First-principles data

Crystal & Space group & System & Method & Remark & Result & observed \\
\hline
CdZnMg4O6 & Pm, monoclinic & biaxially strained by -0.5% in the (001) plane & GGA-PBE & doubtful & harmonic average of the effective mass of holes over crystal directions 1.571 m₀ & - \\
Sn2SrCaO6 & P4/mmm, tetragonal & - & LDA & - & electron band mass 0.23 m₀ & - \\
SrMg2Bi2 & P-3m1 & +2.4% uniaxial strain along [11-20], other dimensions held & PET-OMAD-S+D3(BJ) (machine-learned potential) & - & energy relative to the unstrained structure 3.502 meV/atom; axial stress under uniaxial loading (tensile positive) 1.575 GPa & - \\
PtAg & P-6m2 & +0.75% uniaxial strain along [0001] & EAM (force field) & - & energy relative to the unstrained structure 0.574 meV/atom; axial stress under uniaxial loading (tensile positive) 1.562 GPa & - \\
VLaLiAs2 & Pmmm, orthorhombic & biaxially strained by +3.6% in the (100) plane & PET-OMat-S (machine-learned potential) & - & energy relative to the unstrained structure 17.26 meV/atom; half-trace of the in-plane stress tensor (compression negative) 3.620 GPa & - \\
Cu2AgSb & F-43m, cubic & pressure: 4 GPa & r²SCAN & - & lowest zone-center optical phonon frequency (negative if imaginary) 52.40 cm^-1 & - \\
B2O3 & R-3c & +3% biaxial strain in the (0001) plane & r²SCAN+rVV10 & - & electron band mass 0.62 m₀ & - \\
Sb4Se3Te3 & - & sheet, +1.5% biaxial strain in its plane & LDA & - & ionization potential (IP) 5.28 eV & - \\
wurtzite ZnO & P63mc, hexagonal & - & PW91 & - & G_VRH 41.83 GPa; Young's modulus E in the Hill approximation 113.7 GPa; elastic stiffness constant C11 192.8 GPa; elastic stiffness constant C12 110.2 GPa; elastic stiffness constant C13 98.60 GPa & shear modulus = 47 GPa, Young's modulus = 123.5 GPa (bulk reference value, conventional grain size), C11 = 209 GPa (bulk), C12 = 121.1 GPa (single crystal, 300 K), C13 = 105.1 GPa (single crystal) \\
ordered CdS0.5Se0.5 & P-4m2, tetragonal & uniaxial strain ∥ [100]: +2%, transverse dimensions constant & GGA-PBEsol & - & energy relative to the unstrained structure 0.382 meV/atom; axial stress under uniaxial loading (tensile positive) 1.655 GPa & - \\
Al2BP3 & P3m1 & - & TPSS & - & electron band mass 0.36 m₀ & - \\
Zn3SSeTe & Imm2, orthorhombic & - & Stillinger-Weber (force field) & - & G_VRH 34.41 GPa; Young's modulus E in the Hill approximation 91.11 GPa; Poisson's ratio (Voigt–Reuss–Hill average) 0.324; vL (polycrystal) 5.118 km s⁻¹; speed of sound (shear waves, polycrystal) 2.611 km s⁻¹; elastic Debye temperature θD 302.6 K & - \\